Li3Sc3TiS8 (R-3m) was studied in r²SCAN, where its mean atomic volume equals 18.7 A^3/atom.

HfZr2IrCu2Al3 (Amm2) was studied in r²SCAN, where its mean atomic volume equals 16.7 A^3/atom.

Within r²SCAN, ScNpO4 (Cmmm) is found to have a mean atomic volume of 13.3 A^3/atom.

Within r²SCAN, Y2MgSn2 (P4/mbm) is found to have a mean atomic volume of 26.4 A^3/atom.

Ta5GaP2 (I4/mcm) was studied in r²SCAN, where its mean atomic volume equals 15.7 A^3/atom.

Cu6AuSn (P-6m2) was studied in r²SCAN, where its mean atomic volume equals 13.5 A^3/atom.

Within r²SCAN, Ag2Al (P-62m) is found to have a mean atomic volume of 16.4 A^3/atom.

CrPd6Cu5 (Cmmm) was studied in r²SCAN, where its mean atomic volume equals 13.4 A^3/atom.

HfMn2Pt8 (C2/m) was studied in r²SCAN, where its mean atomic volume equals 15.5 A^3/atom.

Within r2SCAN+rVV10, Cs3B3Se10 (P-1) is found to have a mean atomic volume of 28.5 A^3/atom. When Cs3B3Se10 (P-1) is measured, the volume is 28.71 Å³/atom (diffraction).

Within r2SCAN+rVV10, C18H12O14Y2 (P-1) is found to have a mean atomic volume of 10.7 A^3/atom. In experiments on it, the volume is 10.93 Å³/atom (293 K, diffraction).

Within r²SCAN, CuPdTe4 (P2/m) is found to have a mean atomic volume of 24.6 A^3/atom.